Relaxed structures from a DFT study of ZnO (P63mc) with V on 1.39% of the Zn sites (5.9×10²⁰ cm⁻³); periodic array of neutral dopants, at the undoped r2SCAN lattice

They can include metastable forms, forms that only their symmetry keeps from distorting, and reference structures, such as a clean host or a free molecule. Many lattices were held, and may come from another functional.

A doped cell (72 O, 1 V and 71 Zn atoms, net moment 2 μB), relaxed in r2SCAN on the undoped crystal's lattice:
144
Lattice="-9.7064 -5.604 0 -9.7064 5.604 0 0 0 -15.6349" pbc="T T T"
Zn -12.966 -3.71 -15.63
Zn -9.683 -3.71 -15.63
Zn -17.76 -0.927 -15.63
Zn -4.888 -0.927 -15.63
Zn -12.953 1.834 -15.63
Zn -9.695 1.834 -15.63
O -9.709 -3.742 -13.664
O -6.47 -3.736 -13.664
O -14.56 -0.934 -13.668
O -11.324 -0.935 -13.664
O -8.089 -0.934 -13.668
O -4.846 -0.933 -13.664
O -1.618 -0.934 -13.75
O -12.938 1.874 -13.664
O -9.711 1.874 -13.664
O -6.472 1.868 -13.664
O -3.233 1.862 -13.664
O -8.096 4.671 -13.664
Zn -11.324 -4.651 -13.012
Zn -8.083 -4.667 -13.021
Zn -16.175 -1.868 -13.026
Zn -12.943 -1.866 -13.026
Zn -9.705 -1.866 -13.026
Zn -6.474 -1.868 -13.026
Zn -3.252 -1.877 -13.012
Zn -14.561 0.932 -13.026
Zn -11.324 0.927 -13.021
Zn -8.087 0.932 -13.026
Zn -4.859 0.937 -13.021
Zn -9.69 3.727 -13.012
O -8.091 -4.671 -11.051
O -12.941 -1.871 -11.054
O -9.707 -1.871 -11.054
O -6.468 -1.867 -11.054
O -3.226 -1.863 -11.057
O -14.557 0.936 -11.054
O -11.324 0.936 -11.051
O -8.091 0.936 -11.054
O -4.851 0.933 -11.051
O -1.618 0.923 -11.057
O -9.716 3.741 -11.057
O -6.474 3.737 -11.054
Zn -9.706 -3.736 -10.415
Zn -6.471 -3.736 -10.421
Zn -14.56 -0.934 -10.423
Zn -11.324 -0.935 -10.421
Zn -8.089 -0.934 -10.423
Zn -4.854 -0.933 -10.415
Zn -1.618 -0.934 -10.394
Zn -12.942 1.867 -10.415
Zn -9.707 1.867 -10.415
Zn -6.471 1.868 -10.421
Zn -3.236 1.868 -10.415
Zn -8.088 4.671 -10.415
O -9.71 -3.738 -8.441
O -6.473 -3.737 -8.446
O -14.56 -0.934 -8.448
O -11.324 -0.932 -8.446
O -8.089 -0.934 -8.448
O -4.849 -0.936 -8.441
O -1.618 -0.934 -8.425
O -12.942 1.873 -8.441
O -9.707 1.873 -8.441
O -6.469 1.867 -8.446
O -3.231 1.866 -8.441
O -8.093 4.668 -8.441
Zn -11.324 -4.669 -7.801
Zn -8.089 -4.67 -7.818
Zn -12.942 -1.867 -7.821
Zn -9.706 -1.867 -7.821
Zn -6.472 -1.869 -7.821
Zn -3.237 -1.869 -7.801
Zn -14.56 0.934 -7.821
Zn -11.324 0.935 -7.818
Zn -8.088 0.934 -7.821
Zn -4.853 0.934 -7.818
Zn -9.705 3.735 -7.801
Zn -6.47 3.735 -7.821
O -8.089 -4.67 -5.837
O -12.942 -1.869 -5.841
O -9.706 -1.869 -5.841
O -6.47 -1.868 -5.841
O -3.233 -1.867 -5.816
O -14.559 0.934 -5.841
O -11.324 0.934 -5.837
O -8.089 0.934 -5.841
O -4.853 0.934 -5.837
O -1.618 0.931 -5.816
O -9.709 3.737 -5.816
O -6.472 3.736 -5.841
Zn -12.947 -3.732 -5.217
Zn -9.701 -3.732 -5.217
Zn -6.47 -3.735 -5.223
Zn -17.789 -0.932 -5.217
Zn -14.56 -0.934 -5.224
Zn -11.324 -0.936 -5.223
Zn -8.089 -0.934 -5.224
Zn -4.86 -0.932 -5.217
Zn -1.618 -0.934 -5.199
Zn -12.943 1.861 -5.217
Zn -9.705 1.861 -5.217
Zn -6.472 1.869 -5.223
O -12.944 -3.732 -3.228
O -9.704 -3.732 -3.228
O -6.472 -3.737 -3.24
O -17.791 -0.934 -3.228
O -14.56 -0.934 -3.241
O -11.324 -0.933 -3.24
O -8.089 -0.934 -3.241
O -4.858 -0.934 -3.228
O -1.618 -0.934 -3.187
O -12.944 1.864 -3.228
O -9.704 1.864 -3.228
O -6.47 1.867 -3.24
Zn -8.083 -4.667 -2.617
Zn -11.324 -4.646 -2.648
Zn -12.943 -1.858 -2.621
Zn -9.706 -1.858 -2.621
Zn -6.48 -1.872 -2.621
Zn -3.256 -1.88 -2.648
Zn -14.568 0.929 -2.621
Zn -11.324 0.928 -2.617
Zn -8.081 0.929 -2.621
Zn -4.859 0.937 -2.617
Zn -9.686 3.724 -2.648
Zn -6.462 3.732 -2.621
O -8.099 -4.676 -0.634
O -12.936 -1.867 -0.638
O -9.712 -1.867 -0.638
O -6.469 -1.873 -0.638
O -3.199 -1.847 -0.614
O -14.563 0.938 -0.638
O -11.324 0.946 -0.634
O -8.085 0.938 -0.638
O -4.843 0.928 -0.634
O -1.618 0.892 -0.614
O -6.473 3.731 -0.638
O -9.743 3.757 -0.614
Zn -6.477 -3.739 -0.002
Zn -14.56 -0.934 -0.007
Zn -11.324 -0.928 -0.002
Zn -8.089 -0.934 -0.007
V -1.618 -0.934 -0.044
Zn -6.465 1.865 -0.002
